Simulation summary

Formula  Symmetry  measured  Theory  Remark  Result
Sc₂CoNiAl  Imm2, no. 44  -  r2SCAN  -  volume 15.8 Å³/atom
BaZn4Ge3  P4/mmm  -  r2SCAN  -  reflectance (450 nm) 55 %; reflectance (550 nm) 53 %; reflectance (633 nm) 53 %; reflectance (650 nm) 53 %
Cs3Ac2NpSe6  C2/m  -  r2SCAN+rVV10  -  energy of formation -2.00 eV/atom
Y₄ScAs₅  I4/m, no. 87  -  r2SCAN  metallic, and in good metals electrons carry most of the heat  bulk over shear modulus 1.45; longitudinal sound speed 5.43 km/s; transverse sound speed 3.25 km/s; mean sound speed 3.60 km/s; Debye temperature 372 K; minimum lattice thermal conductivity 0.80 W/(m K)
Zr₄TaN₄  I4/m, no. 87  -  r2SCAN  -  nearest neighbours (Ta–N) 2.20 Å; nearest neighbours (Zr–N) 2.23 Å
Ba₂PtIn₆  P3̄m1, no. 164  -  r2SCAN  -  resistivity times mean free path along worst axis 22.1 ×10⁻¹⁶ Ω m²
Ba₃LuSb₃  C2/c, no. 15  -  r2SCAN+rVV10  -  calculated least direct gap 0.67 eV; calculated band gap with spin-orbit coupling 0.37 eV
Fe₃Al  P4/mmm, no. 123  Fe3Al (Fm-3m): formation enthalpy -78 kJ/mol (assessed experimental data)  r2SCAN  -  energy of formation -0.14 eV/atom
MoRuRhPt  Pmmm, no. 47  -  r2SCAN  -  colour CIELAB (L*) 87; colour CIELAB (a*) 0.00; colour CIELAB (b*) -1; colour CIELAB (C*) 1
MgCrCl₄  C2/c, no. 15  -  r2SCAN+U+rVV10  -  mean Bader charge (Mg) 1.74 e; mean Bader charge (Cr) 1.38 e; mean Bader charge (Cl) -0.78 e
ZnSiO₃ ilmenite  -  -  r2SCAN  -  elastic constant (C15) 1.8 GPa
Au₄GeP₁₀  R3m, no. 160  -  r2SCAN  -  unscreened plasma energy of free electrons 2.06 eV; least unscreened plasma energy over polarisations 1.93 eV; lowest plasmon 18.84 eV; sunlight absorbed by an opaque piece 58 %; daylight through a 10 nm film 29 %; width of hyperbolic range 0.00 eV
Ho5In3  P63/mcm  -  r2SCAN  -  states at the Fermi level 1.15 per eV per atom
PbC₁₂N₄H₁₀Cl₂  P1̄, no. 2  -  r2SCAN+rVV10  -  energy above hull 258 meV/atom; cohesive energy 4.93 eV/atom; density 2.24 g/cm³; formation energy with spin-orbit coupling -0.063 eV/atom
CaPt₈P₂  C2/m, no. 12  -  r2SCAN  -  nearest neighbours (Pt–P) 2.23 Å; nearest neighbours (Ca–Pt) 3.09 Å
Sr₂(HF)₂(HF₂)₂(PF₆)F  P4₁22, no. 91  -  r2SCAN  -  mean electron mass 0.60 m_e